Simulation summary

When Sc5Ni4Ge6 (Immm, No. 71) is calculated with r2SCAN meta-GGA, the volume is 16.1 Å³/atom.
When Ho2SbO2 (I4/mmm) is calculated with r2SCAN meta-GGA, the volume is 19.2 Å³/atom.
When Ni(NH3)2C2O4 (C2/c, No. 15) is calculated with r²SCAN+U+rVV10, the volume is 9.9 Å³/atom. In the lab, it shows a volume of 10.17 Å³/atom (293 K, diffraction).
When KLiSnCl6 (P-31c) is calculated with r²SCAN+rVV10, the volume is 27.1 Å³/atom.
When TiTa3Nb4 (P4/mmm, No. 123) is calculated with r2SCAN meta-GGA, the volume is 18.0 Å³/atom.
We ran r²SCAN+rVV10 on RbKNaCl3 (P21/m, No. 11) and found that its volume is 29.2 Å³/atom.
When La3Ru2Ga7 (Cmmm, No. 65) is calculated with r2SCAN meta-GGA, the volume is 21.7 Å³/atom.
When KMo6S8 (R-3) is calculated with r2SCAN meta-GGA, the volume is 19.7 Å³/atom.
We ran r2SCAN meta-GGA on CuMgTi(PO4)3 (R3c, No. 161) and found that its volume is 11.8 Å³/atom.
When Ba6AsTe2I3 (C2/m) is calculated with r²SCAN+rVV10, the volume is 41.8 Å³/atom.
When TiNi9Al2 (P4/mmm, No. 123) is calculated with r2SCAN meta-GGA, the volume is 11.1 Å³/atom.
When TiNiCuGa (F-43m) is calculated with r2SCAN meta-GGA, the volume is 12.8 Å³/atom.
When PbTcO4Cl (Pmn21, No. 31) is calculated with r2SCAN meta-GGA, the volume is 17.3 Å³/atom.
When Na3Eu3AlP4 (P63mc, No. 186) is calculated with r2SCAN meta-GGA, the volume is 24.4 Å³/atom.
We ran r2SCAN meta-GGA on Zr2FeNi (Amm2) and found that its volume is 17.0 Å³/atom.
We ran r2SCAN meta-GGA on triclinic gadolinium disilicate and found that its volume is 12.3 Å³/atom. In the lab, it shows a volume of 12.29 Å³/atom (diffraction).